DFT results

1. GeSiO4 [Cmmm], sheared by +3% between the [001] and [100] axes: HSE06 computed energy gap 5.25 eV
2. δ-gallium(II) selenide [P6_3mc], -2% axial strain in the [1-100] direction: HSE06+D3(BJ) computed energy gap 1.88 eV; vs experimental value: GaSe (P63mc): band gap = 3.5 eV (film, 1 layer, 77 K, scanning tunnelling spectroscopy)
3. GaCuIrMg [F-43m]: HSE12s computed energy gap 0.00 eV
4. AgPtCa6 [Amm2]: AM05 computed energy gap 0.00 eV
5. Rb2AsBr5 [I4mm]: HISS computed energy gap 3.71 eV
6. Zn2MgSSe2 [Cm]: HSEsol computed energy gap 2.82 eV
7. Be4RbAs3 [P4/mmm], constrained to the KBe4As3 lattice: HSE06 computed energy gap 1.09 eV
8. Rb2TeCl6 [I4/m]: HSE06 computed energy gap 3.30 eV; vs experimental value: Rb2TeCl6 (Fm-3m): optical gap = 2.38 eV (300 K, diffuse reflectance)
9. BiVBaO6 [P312]: HSE06 computed energy gap 2.29 eV
10. scheelite strontium tungstate [I4_1/a]: SCAN0 computed energy gap 7.11 eV
11. PtHfSi [P6_3mc]: HSE12 computed energy gap 0.00 eV
12. Al2PSb [P-4m2], -2% biaxial strain in the (110) plane: B3LYP computed energy gap 1.80 eV